[HSE] rhombohedral BaTiO3, +1.6% biaxial strain in (0001), no Poisson relaxation: calculated smallest direct gap = 4.696 eV [measured: unstrained BaTiO3 (tetragonal, P4mm): smallest direct gap = 3.05 eV (single crystal, 298 K, from k^2 extrapolation, optical absorption edge)]
[RPBE] Pt3PdGe4 [Pm], -2% uniaxial strain along [010]: density of states within about 0.2 eV of the Fermi level = 0.257 states/eV per atom
[GGA-PBEsol] CdZnS2 [P3m1], -1.2% uniaxial strain along [0001]: calculated smallest direct gap = 1.368 eV
[GGA-PBE] TaNb2N3 [Cmcm], ordered Cmcm structure with 56% unlike-atom pairs: density of states within about 0.4 eV of the Fermi level = 0.196 states/eV per atom, energy relative to the Amm2 order = -1.331 meV/atom
[GGA-PBE] B2AsSb [P3m1], ε_biax = -1.6% in the (0001) plane (remark: without LO-TO splitting): highest zone-center phonon = 665 cm-1
[LDA] Al4P2AsSb [Pmm2], +2% uniaxial strain along [010], other dimensions held: energy relative to the unstrained cell = 3.825 meV/atom, uniaxial stress, positive in tension = 2.693 GPa
[PET-OMat-S (machine-learned potential)] WC-type MoN [P-6m2], +3% biaxial strain in the (0001) plane: lowest optical phonon at the zone centre (negative if imaginary) = 375.2 cm⁻¹
[GGA-PBEsol] beta-Ga2O3, +2% biaxial strain in (100), no Poisson relaxation: calculated band gap = 1.90 eV [measured: unstrained Ga2O3 (beta, monoclinic, C2/m): band gap = 4.6 eV (powder, 300 K, diffuse reflectance)]